SiC (space group P63/mmc) by GFN1-xTB (tight binding) → CBM effective mass 0.61 m0; vs lab value: SiC (phase not stated): electron mass = 0.6 m_e (mean value)
LaMnPb2 (space group I4/mmm) by PET-OMat-S (machine-learned potential) (remark: not the ground state; without LO-TO splitting) → highest optical phonon frequency at Γ 164 cm⁻¹
B2 AlIr by SevenNet-l3i5 (machine-learned potential) (remark: without LO-TO splitting) → highest optical phonon frequency at Γ 258 cm⁻¹
GeBi4Te7 (space group P-3m1), -1.5% uniaxial strain along [0001] by LDA → E_strained − E_unstrained 0.970 meV atom⁻¹, longitudinal stress in uniaxial tension (+) or compression (−) -0.659 GPa
ordered InTe0.5Se0.5 (space group P3m1, no. 156) by GW (G0W0@PBE) → computed min. direct gap 0.660 eV
matlockite (ClFPb) (space group P4/nmm, no. 129), P = 4 GPa by PBE → computed min. direct gap 3.484 eV; vs lab value: ClFPb (P4/nmm) at ambient pressure: band gap = 5.2 eV (single crystal, reflection spectroscopy)
As2Nb (space group I4/mmm, no. 139) by r2SCAN+rVV10 (remark: doubtful) → avg. Fermi velocity v_F 8.407 10⁵ m/s
rhombohedral O3V2, biaxially strained by -3% in the (10-10) plane by MACE-MPA-0 (machine-learned potential) → cell volume per atom 10.4 A^3/atom; vs lab value: unstrained O3V2 (R-3c): volume = 9.86 Å³/atom (diffraction)
Ge2NiPd3Si2 (space group Pm, no. 6) by PET-OMat-S (machine-learned potential) → lowest ω_opt(Γ) (< 0 if imaginary) 91.61 cm⁻¹
BCFeLu (space group P4mm, no. 99), at the lattice parameters of ScFeBC by PBEsol → mean nearest-neighbour (NN) spacing 1.850 Å, average Lu-site bond length (first coordination sphere) 2.559 Å
AsPZn3 (space group P-6m2, no. 187) by SevenNet-l3i5 (machine-learned potential) → cell volume per atom 20.6 A^3/atom
O2SnZn (space group P3m1, no. 156) by PBE (remark: without LO-TO splitting) → highest optical phonon frequency at Γ 478 cm⁻¹